- Mg3Pt12Ge (P4/mmm), neutral Mg-on-Pt antisite (site 3 of 5), 32-atom cell, from the pure elements: PBEsol formation energy -0.58 eV
- Ta2WMoC4 (11-20) surface (#156), film thickness 7.4 Å: r²SCAN+SOC DOS within ~0.2 eV of EF 0.501 states/eV per atom
- ordered ZnS0.25Se0.75 (#156), V_Se^{0} (site 3 of 3), 32 atoms per supercell, pure elements as reference: LDA (remark: doubtful: it includes the strain energy of another functional's geometry) formation energy 4.05 eV
- AlGa2N3 (100) surface (#36), film thickness 14.2 Å: PBEsol valence band maximum below the vacuum level 6.04 eV
- CsAgSe4 (010) surface (#19), film thickness 8.9 Å: r2SCAN (remark: doubtful: the cell's symmetry or starting geometry may have kept it from a lower structure) E_vac − E_CBM 3.83 eV
- Ru5Ir (10-10) surface (#189), film thickness 8.1 Å: r2SCAN DOS within ~0.2 eV of EF 1.389 states/eV per atom
- Cd2Zn4S3Se3 (Pm): DD-r²SCANH computed largest energy gap near the Fermi level 2.630 eV, computed gap between the highest occupied and lowest unoccupied levels 2.630 eV
- Ba2Mg6Si3 (#189): SevenNet-l3i5 (machine-learned potential) C44 13.75 GPa, max. Γ phonon freq. (computed cell) 244.5 cm⁻¹, VRH Poisson's ratio 0.294, polycrystalline P-wave velocity 4.591 km/s, transverse elastic wave velocity in the polycrystal 2.479 km/s, Debye temperature from elastic constants 276.4 K
- KCuS (001) surface (#62), film thickness 9.3 Å: HISS computed bandgap 2.57 eV
- bismuth oxyselenide (#139), Ru_Bi, with 6.25% ruthenium: GAM (remark: doubtful) computed largest energy gap near the Fermi level 0.248 eV
- Ag5Al7 (#10), Si_Al (next to 7 Ag and 5 Al), 1 in every 14 substituted: r²SCAN+rVV10 ΔE_sub 0.71 eV
- Mo4GaGeC2 (11-20) surface (#187), film thickness 7.7 Å: HSE06 computed bandgap 0.00 eV
- Y2FeC4 (#72), V_C^{0} (6-fold site), 28-atom supercell: r2SCAN DOS within ~0.4 eV of EF 0.326 states/eV per atom
- silver indium ditelluride (010) surface (#33), film thickness 13.6 Å: PBEsol valence band maximum below the vacuum level 5.02 eV
- MgVO3 (Cmcm): PBEsol+U largest local spin magnetic moment μ_spin 1.046 Bohr magnetons
- WRh7 (#225): PBEsol DOS within ~0.4 eV of EF 1.046 states/eV per atom
- CdHg3Te4 (Amm2), Bi substituting for Hg (site 1 of 2), 1 in 12: vdW-DF3-opt1 computed gap between the highest occupied and lowest unoccupied levels 0.000 eV
- Ca5Bi2O2 (#123): PBEsol harmonic average of the effective mass of holes over crystal directions 0.174 m₀, isotropic shear modulus μ (Hill approximation) 34.30 GPa, E_VRH 85.12 GPa, C11 89.95 GPa, C12 54.00 GPa, C13 25.30 GPa
- Fr4OCl2 (100) surface (#139), film thickness 14.5 Å: HISS computed smallest direct gap 1.778 eV
- EuIr2Si2 (100) surface (#139), film thickness 6.1 Å: r2SCAN computed bandgap 0.00 eV [measured: bulk EuIr2Si2 (I4/mmm): band gap = 0 eV (a metal, no gap)]
- Zr2TaVGe2 (#71): PBEsol DOS within ~0.4 eV of EF 0.547 states/eV per atom
- 6R-tantalum(IV) sulfide, Se_Ta (site 2 of 2), 1 in every 8 substituted: rev-vdW-DF2 ΔE_sub 4.59 eV
- ordered GaP0.75As0.25 (#121), Si_As, 1 in every 4 substituted: PBEsol computed largest energy gap near the Fermi level 1.134 eV, computed gap between the highest occupied and lowest unoccupied levels 0.000 eV [measured: GaP0.75As0.25 (alloy, F-43m): band gap = 2.12 eV (300 K, indirect, single-crystal epitaxial film, optical measurement)]
- FePt4Pd4 (110) surface (#139), film thickness 11.6 Å: LDA DOS within ~0.2 eV of EF 1.197 states/eV per atom, near-EF spin polarization -5.00 %, largest local spin magnetic moment μ_spin 3.158 Bohr magnetons